1. HfCuPb [Pnma], +1% biaxial strain in the (100) plane: MACE-MPA-0 (machine-learned potential) (remark: doubtful: it relaxed to a cell whose proportions differ from the given one's by over 8%) volume per atom 20.0 A^3/atom
2. TaNbN [Cm], +0.75% biaxial strain in the (001) plane: r2SCAN meta-GGA volume per atom 13.5 A^3/atom
3. Pb2SnZnS4 [P4/mmm]: r2SCAN meta-GGA volume per atom 24.2 A^3/atom
4. MnInAsSe [R3m]: DFT (PBEsol) (remark: not the ground state) volume per atom 26.3 A^3/atom
5. Ca2Pd6Ga [C2/m], -2% uniaxial strain along [100]: r2SCAN meta-GGA volume per atom 17.9 A^3/atom
6. In7GaP2As6 [Pmm2]: PET-OMat-S (machine-learned potential) volume per atom 28.1 A^3/atom
7. MgPb2ZnS4 [I-4], at 1 GPa: DFT (PBEsol) volume per atom 22.7 A^3/atom
8. Yb4SiSe3 [Fmmm]: DFT (PBEsol) volume per atom 23.5 A^3/atom
9. Ti4InGeN2 [P-6m2]: DFT (PBEsol) volume per atom 13.2 A^3/atom
10. In2Ga3Al3As8 [P3m1], P3m1 order with 20% unlike pairs: HSE06 hybrid DFT volume per atom 24.2 A^3/atom
11. Cd5Hg2Se2Te5 [R3m]: SevenNet-l3i5+D3(BJ) (machine-learned potential) volume per atom 33.1 A^3/atom
12. Ba2SrGaO [P4/mmm]: DFT (PBEsol) volume per atom 29.1 A^3/atom
13. Sc2RePt3Si4 [P-4m2]: MACE-MPA-0 (machine-learned potential) volume per atom 16.5 A^3/atom
14. InGaS3 [Cmc2_1], -2.4% biaxial strain in the (010) plane: SevenNet-l3i5+D3(BJ) (machine-learned potential) volume per atom 21.6 A^3/atom
15. Ga3Al3N5Sb [Pmm2]: DFT (PBEsol) volume per atom 13.8 A^3/atom
16. tetragonal silicon(IV) sulfide, at 3 GPa: DFT (PBEsol) volume per atom 19.7 A^3/atom; vs observed: SiS2 (I-42d) at ambient pressure: volume = 21.34 Å³/atom (diffraction)